Simulation summary

Calculations on NiWO4 (P2/c) (on the r2SCAN+U structure) with G0W0 from r2SCAN with spin-orbit coupling yield a calculated band-gap energy of 3.44 eV. As measured, it has a band gap of 3.0 eV (monoclinic wolframite, powder, 300 K, optical absorption).
With HSE06+D3, we obtain for orthoferrite YbFeO₃ a calculated band-gap energy of 3.65 eV. As measured, YbFeO3 (Pnma) has an optical gap of 2.1 eV (orthorhombic).
Calculations on orthorhombic CaGeO₃ perovskite with HSEsol yield a calculated band-gap energy of 4.17 eV.
With B3LYP, we obtain for chalcopyrite AgAlSe2 (I-42d) a calculated band-gap energy of 2.49 eV. When AgAlSe2 (I-42d) is measured, the band gap is 2.55 eV.
With r²SCAN, we obtain for rutile-type FeF₂ a calculated band-gap energy of 1.32 eV.
Calculations on scheelite SrWO₄ (on the r2SCAN structure) with QSGW yield a calculated band-gap energy of 8.24 eV.
With HSEsol, we obtain for wolframite-type MgMoO₄ a calculated band-gap energy of 4.09 eV. When MgMoO4 (C2/m) is measured, the band gap is 4.97 eV (single crystal, optical absorption edge).
With r²SCAN, we obtain for monoclinic Ba₃V₄O₁₃ (C2/c) a calculated band-gap energy of 3.38 eV.